## fcc nickel
GGA-PBE results
volume: 10.9 Å³/atom
experiment: volume 10.94 Å³/atom (diffraction)

## monoclinic palladium platinum arsenide (PdPtAs4) in C2, periodic 2/2 multilayer
GGA-PBEsol results
density: 8.549 g/cm³
mean distance to the nearest neighbour: 2.422 Å
lattice constant a: 7.106 Å
lattice constant b: 6.189 Å
lattice constant c: 10.65 Å
β of the conventional cell: 94.14 °